Y2CBr (space group P63/mmc, hexagonal) by DFT-r2SCAN -> bulk modulus 76 GPa
CaAuSb (space group P63mc, hexagonal) by r²SCAN+rVV10 -> bulk modulus 54 GPa
NaIrGe4 (space group I4/mcm) by DFT-r2SCAN -> bulk modulus 45 GPa
Li2Be2O3 (space group Pnnm) by DFT-r2SCAN -> bulk modulus 156 GPa
B2 OsAl by DFT-PBE -> bulk modulus 237 GPa
KNb(AsO4)2 (space group C2/m, monoclinic) by r²SCAN+rVV10 -> bulk modulus 35 GPa
K2ZnPb (space group Cmcm, orthorhombic) by r²SCAN+rVV10 -> bulk modulus 16 GPa
orthorhombic NdCrO3 by DFT-PBE -> bulk modulus 175 GPa
RbAuO (space group I4/mmm, tetragonal) by r²SCAN+rVV10 -> bulk modulus 34 GPa
Nb2RhB2H (space group P4/mbm, tetragonal) by DFT-r2SCAN -> bulk modulus 272 GPa
TiF2 (space group Fm-3m) by DFT-PBE -> bulk modulus 107 GPa
ScCuZnP2 (space group P-3m1, trigonal) by DFT-r2SCAN -> bulk modulus 101 GPa
BaSe3 (space group P-421m, tetragonal) by r²SCAN+rVV10 -> bulk modulus 37 GPa
LaEuMg (space group I4mm) by DFT-PBE -> bulk modulus 25 GPa
V2Be3B (space group Cmcm, orthorhombic) by DFT-r2SCAN -> bulk modulus 201 GPa
α-RuP4 by DFT-PBE -> bulk modulus 149 GPa
Ba3As4O12Br2 (space group P-3, trigonal) by r²SCAN+rVV10 -> bulk modulus 47 GPa
CrRu3Si3Te (space group R3, rhombohedral) by DFT-r2SCAN -> bulk modulus 104 GPa
Li2MgBr4 (space group Cmmm, orthorhombic) by r²SCAN+rVV10 -> bulk modulus 25 GPa
Na6SbSI (space group F-43m) by r²SCAN+rVV10 -> bulk modulus 16 GPa
Ti5B4S3 (space group P-6m2, hexagonal) by DFT-PBE -> bulk modulus 187 GPa
tetragonal AgI (space group P4/nmm, tetragonal) by r²SCAN+rVV10 -> bulk modulus 18 GPa; vs experimental value: AgI (P63mc): bulk modulus = 24 GPa (295 K)
TaVW2 (space group Immm, orthorhombic) by DFT-r2SCAN -> bulk modulus 256 GPa
Er4Rh7Sn6 (space group Im-3m, cubic) by DFT-PBE -> bulk modulus 122 GPa
TiMoB2 (space group Amm2, orthorhombic) by DFT-r2SCAN -> bulk modulus 276 GPa
Rb3NaBe4As4 (space group Cm, monoclinic) by r²SCAN+rVV10 -> bulk modulus 24 GPa
MnO2 (space group I41/amd, tetragonal) by r²SCAN+U -> bulk modulus 192 GPa; vs experimental value: MnO2 (phase not stated): bulk modulus = 340 GPa (polycrystal, adiabatic, Birch-Murnaghan fit, initial density 4.31 g/cm3, shock-wave Hugoniot)
CeBeN2 (space group I-42d, tetragonal) by DFT-r2SCAN -> bulk modulus 158 GPa
BaPd2P (space group P4/nmm, tetragonal) by DFT-r2SCAN -> bulk modulus 68 GPa
TaIr5P (space group P4/mmm, tetragonal) by DFT-r2SCAN -> bulk modulus 321 GPa
GdTa4C5 (space group C2/m, monoclinic) by DFT-r2SCAN -> bulk modulus 267 GPa
TlCl (space group Fm-3m, cubic) by DFT-r2SCAN -> bulk modulus 22 GPa; vs experimental value: TlCl (Pm-3m): bulk modulus = 23.8 GPa